First-principles data

Q: What does PBEsol give for CsCl-type SiRu?
A: The maximum phonon frequency at Γ (simulation cell) is 325.1 cm-1, the polycrystalline Poisson's ratio ν (Hill average) is 0.312, the aggregate compressional wave velocity V_P is 7.080 km/s, the transverse acoustic velocity v_T in polycrystalline form is 3.703 km/s and the Debye temperature from elastic constants is 534.1 K.

Q: What does PET-OMAD-S (machine-learned potential) give for B1 PbSe (ε_biax = +1.5% in the (001) plane)?
A: The average volume per atom is 29 Å^3/atom.
Experiment gives unstrained PbSe (Fm-3m) a volume of 28.45 Å³/atom (120 K, diffraction).

Task: estimate the PET-OMat-S (machine-learned potential) result for CdAs2O6 in No. 162 (at 1.5 GPa) (remark: without LO-TO splitting).
Answer: ω_max(Γ) 712 cm-1

Task: estimate the HSE06@PBE result for normal spinel MgAl2O4 (-3% uniaxial deformation along [001]).
Answer: calculated lowest direct band-gap energy E_dir 7.136 eV

Q: What does PBE give for rock-salt TaC in Fm-3m?
A: The electronic DOS in a window of about ±0.4 eV centered on the Fermi energy is 0.319 states/eV per atom, the direction-averaged Drude plasma frequency is 8.152 eV and the direction-averaged ρλ is 7.075 10⁻¹⁶ Ω m².
In experiments on it, the plasma energy is 7.9 eV (fit to optical phase data).

Task: estimate the r2SCAN result for B1 ScSb (ε_biax = +1% in the (110) plane).
Answer: electronic DOS in a window of about ±0.2 eV centered on the Fermi energy 0.144 states/eV per atom, direction-averaged Drude plasma frequency 2.537 eV, direction-averaged ρλ 52.94 10⁻¹⁶ Ω m², strain energy 2.113 meV atom⁻¹ and mean biaxial stress (tension positive) 1.305 GPa

Q: What does PBEsol give for CsCl-type MgAu?
A: The electronic DOS in a window of about ±0.2 eV centered on the Fermi energy is 0.272 states/eV per atom, the Fermi velocity averaged over the Fermi surface is 13.03 10⁵ m/s, the direction-averaged Drude plasma frequency is 8.813 eV and the direction-averaged ρλ is 8.758 10⁻¹⁶ Ω m².

Q: What does PBEsol give for ZrVB2 in No. 123?
A: The bulk elastic modulus is 191 GPa.

Task: estimate the AM05 result for Zr2Ag in I4/mmm (+0.75% biaxial strain in the (001) plane).
Answer: average volume per atom 21 Å^3/atom
Experimentally, unstrained Zr2Ag (I4/mmm) has a volume of 21.08 Å³/atom (diffraction).

Q: What does PET-OMAD-S (machine-learned potential) give for InB2P3 in No. 119?
A: The C44 is 75.13 GPa, the polycrystalline Poisson's ratio ν (Hill average) is 0.274, the Vickers hardness predicted by an empirical model is 9.353 GPa, the aggregate compressional wave velocity V_P is 6.919 km/s, the transverse acoustic velocity v_T in polycrystalline form is 3.861 km/s and the Debye temperature from elastic constants is 515.8 K.

Q: What does PET-OMAD-S (machine-learned potential) give for Al3P2As in No. 156?
A: The E_form is -0.5 eV per atom.

Task: estimate the PBEsol result for Be in P63/mmc (-0.75% biaxial strain in the (10-10) plane).
Answer: electron-phonon coupling constant λ 0.169 and electronic mean free path at room temperature 62.95 nm
Experiment gives unstrained Be (P63/mmc) an electron–phonon coupling constant of 0.23 (by McMillan's formula, from Tc and Debye temperature, mu* = 0.1).

Q: What does PBE give for InAlP2 in P3m1 (-3% biaxial strain in the (0001) plane)?
A: The average volume per atom is 22 Å^3/atom.

Q: What does PBEsol give for BeZnSe2 in No. 160 (ε_biax = +1.5% in the (0001) plane)?
A: The transverse acoustic velocity v_T in polycrystalline form is 2.748 km/s and the Debye temperature from elastic constants is 335.1 K.

Task: estimate the PBEsol result for TiTaMo2 in No. 225.
Answer: average volume per atom 16 Å^3/atom

Q: What does PBEsol give for Rb2PtC2 in P-3m1 (-1.5% biaxial strain in the (0001) plane)?
A: The calculated lowest direct band-gap energy E_dir is 1.098 eV.